Computed values

Q: What does a photodiode's simulation (drift-diffusion, with HSE06's gap and AMSET on r²SCAN's bands) give for melilite-type Ba2ZnGe2OS6 (wavelength: 400, thickness: 2000, diameter: 80, bias: 5, gap: HSE06, bands: semilocal)?
A: The quantum efficiency at a wavelength of 400 nm is 0.00 % and the product of 3 dB bandwidth and QE is 0.00 GHz.

Task: estimate the r2SCAN result for the (110) surface of FeIr7 (space group Fm-3m).
Answer: work function Φ 4.96 eV

Q: What does r2SCAN give for Sc3MgNi4 (space group R-3m)?
A: The modulus of rigidity is 47 GPa and the Young's modulus (Y) is 123 GPa.

Task: estimate the r2SCAN result for Ca8N5 (space group C2/m, no. 12).
Answer: modulus of rigidity 26 GPa and Young's modulus (Y) 67 GPa

Task: estimate the r2SCAN result for NiRhGe4 (space group P4/mmm, no. 123).
Answer: formation energy -0.20 eV/atom

Q: What does HSE06 give for BaTiOF4 (space group Pca21, no. 29)?
A: The static relative permittivity is 13.7.

Q: What does HSE06 give for Hg3BeSe4 (space group I-42m) (temperature: 300)?
A: The largest principal value of the lattice thermal conductivity tensor at 300 K (HSE06, phonon BTE) is 1.06 W m-1 K-1, the average isotopically pure lattice thermal conductivity at 300 K (BTE, HSE06) is 1.03 W m-1 K-1, the 4ph share of the total scattering rate of heat-carrying phonons at 300 K (HSE06 phonon BTE) is 32.2 %, the phonon MFP at 50% of cumulative κL at 300 K from the HSE06 Boltzmann transport equation is 106.4 nm, the phonon thermal conductivity along a at 300 K from the BTE with HSE06 force constants is 1.06 W m-1 K-1 and the BTE-calculated LTC along the b axis at 300 K using HSE06 is 1.06 W m-1 K-1.

Q: What does r2SCAN give for huntite-type YAl3(BO3)4?
A: The V/N is 9.0 Å³ per atom.
As measured, it has a volume of 9.02 Å³/atom (diffraction).

Q: What does MPB, on r²SCAN with the gap of HSE06 give for SrCa3Sn4O12 (space group Pm)?
A: The shortest wavelength with anomalous dispersion in a waveguide is 639 nm.

Task: estimate the Boltzmann equation in r²SCAN+U result for SrMgFe(PO4)2 (space group P-1, no. 2) (remark: without scattering by spins).
Answer: κ_lat anisotropy ratio (max/min) at 300 K from BTE calculations using r2SCAN with a Hubbard U correction 1.52, smallest principal value of the r2SCAN+U lattice thermal conductivity tensor at 300 K 1.03 W m-1 K-1 and orientation-averaged phonon thermal conductivity at T = 300 K from r²SCAN+U Boltzmann transport calculations 1.32 W m-1 K-1

Task: estimate the r2SCAN result for Nb2CS MAX phase.
Answer: photon-energy span of the hyperbolic band 0.00 eV, CIELAB chroma C*ab 22, CIE 1976 lightness (L*) 82.4, a* (CIE 1976 L*a*b*) 1, b* component in CIE L*a*b* color space 22 and lowest principal plasma energy 2.83 eV

Task: estimate the phonons alone in r²SCAN, at 300 K result for ZrAl2Si (space group I-4m2, no. 119).
Answer: electron MFP at 300 K (r²SCAN, incl. SOC correction if any) 12.6 nm and intrinsic (phonon-limited) resistivity ρ at 300 K 33.66 μΩ-cm

Q: What does r²SCAN+U give for Mn3TeO6 (0001) (space group R-3, no. 148)?
A: The valence band maximum below the vacuum level is 4.44 eV.

Task: estimate the r2SCAN result for Nb6InC4 (space group Cmcm, no. 63).
Answer: V/N 13.6 Å³ per atom

Task: estimate the r2SCAN result for K2Zn3SiAs4 (space group C222, no. 21).
Answer: compression modulus 33 GPa

Task: estimate the r²SCAN+rVV10 result for Ti3SnO8 (space group Immm).
Answer: formation energy -2.99 eV/atom

Q: What does Boltzmann transport at a constant relaxation time (r²SCAN's bands fitted to HSE06's, with spin-orbit coupling) give for InSbTe3 (space group R3m, no. 160) (temperature: 300, bands: hse06)?
A: The undoped Seebeck coefficient at 300 K is -89 μV/K.

Task: estimate the r2SCAN result for ZnAlPSe (space group Pmm2, no. 25).
Answer: ρ_calc 3.90 g/cc, energy relative to the most stable decomposition products 41 meV/atom and cohesion energy 3.50 eV/atom

Task: estimate the r²SCAN+rVV10 result for Cs2Cu2TiSe4 (space group P42/mcm, no. 132).
Answer: total magnetic moment per atom 0.00 μB per atom

Q: What does Boltzmann equation in r²SCAN, with Al's mass set to 69.7 give for AlGeO3 (space group P-31m, no. 162) (temperature: 300, grain: 20, mass of: Al, mass: 69.7)?
A: The coherence fraction κC/(κP + κC) at 300 K from r2SCAN BTE calculations with one element's mass modified is 1.24 %, the Γ_4ph/Γ_total of heat-carrying phonons at 300 K (r2SCAN, BTE, mass of one element changed) is 2.2 %, the mean free path Λ50 at which the normalized cumulative κ_lat reaches 0.5 (r²SCAN BTE, one element's mass modified, T = 300 K) is 231.9 nm, the κph,a (300 K, r2SCAN BTE, modified mass for one atomic species) is 47.27 W m-1 K-1, the κL along b at 300 K (r2SCAN, phonon BTE, modified mass for one element) is 47.27 W m-1 K-1 and the κph ∥ c (300 K, phonon BTE, DFT-r2SCAN, modified mass for one element) is 26.04 W m-1 K-1.

Q: What does r2SCAN give for ordered Mg0.5Cd0.5Zr (space group P4mm, no. 99)?
A: The compression modulus is 73 GPa.

Q: What does r²SCAN, for the best-conducting or the mean polarisation give for MnGa4 (space group Im-3m, no. 229) (remark: above a zero of ε1 at 0.91 eV that is too damped to count)?
A: The lowest plasmon energy for the most conductive or the average polarisation is 14.72 eV.

Q: What does r2SCAN give for Sc2Al (space group P63/mmc, no. 194)?
A: The compression modulus is 73 GPa.

Task: estimate the Boltzmann equation in r²SCAN+U result for β-FeSO4 (remark: without scattering by spins).
Answer: maximum-to-minimum directional phonon thermal conductivity ratio at 300 K from r²SCAN+U 1.25, smallest principal value of the r2SCAN+U lattice thermal conductivity tensor at 300 K 2.32 W m-1 K-1 and orientation-averaged phonon thermal conductivity at T = 300 K from r²SCAN+U Boltzmann transport calculations 2.51 W m-1 K-1

Q: What does r2SCAN give for cubic Laves phase NaPt2?
A: The Fermi velocity (RMS average) is 7.74 10⁵ m/s, the a-axis plasma frequency is 5.59 eV, the Drude plasma frequency for E ∥ b is 5.59 eV and the c-axis plasma frequency is 5.59 eV.

Q: What does r²SCAN+U give for ZnPt3O6 (space group Cmmm, no. 65)?
A: The lattice thermal conductivity along the a axis at 300 K from the Boltzmann transport equation with r2SCAN+U is 22.21 W m-1 K-1, the lattice thermal conductivity along the b axis at 300 K (BTE, r2SCAN+U) is 16.47 W m-1 K-1, the phonon thermal conductivity in the c direction at 300 K from the BTE with r2SCAN+U force constants is 27.72 W m-1 K-1, the maximum directional κL at 300 K from the r2SCAN+U phonon Boltzmann transport equation is 27.72 W m-1 K-1, the MFP above which phonons contribute half of κL at 300 K from the Boltzmann transport equation with r²SCAN+U is 119.5 nm and the average κL at 300 K without isotope scattering (r2SCAN+U, phonon BTE) is 22.48 W m-1 K-1.

Q: What does r2SCAN give for Na4Au3Ga (space group I4/mcm, no. 140)?
A: The compression modulus is 34 GPa.

Q: What does optB86b-vdW give for La2N (space group R-3m, no. 166) (remark: the magnetic order is undecided)?
A: The total magnetic moment per atom is 0.09 μB per atom.

Task: estimate the r²SCAN, with independent particles result for Gd2O2Te (space group I4/mmm, no. 139) (gap: own, wavelength: 248, period: 100, width: 30, height: 150).
Answer: index of refraction of the film at 248 nm 2.78 and Im(ñ) of the film at 248 nm 1.48

Q: What does full matrix elements in PBEsol, on HSE06's bands give for chalcopyrite ZnGeP2 (space group I-42d)?
A: The μp (full-matrix-element calculation) is 480 cm²/(V s).

Task: estimate the r²SCAN+rVV10 result for Sr3Sb2Te2S4 (space group R-3m, no. 166).
Answer: formation energy -1.42 eV/atom

Q: What does r2SCAN give for Sc2TiRe3 (space group R-3m, no. 166)?
A: The ρ_calc is 11.05 g/cc, the energy relative to the most stable decomposition products is 5 meV/atom, the cohesion energy is 6.24 eV/atom and the DOS at EF is 1.00 per eV per atom.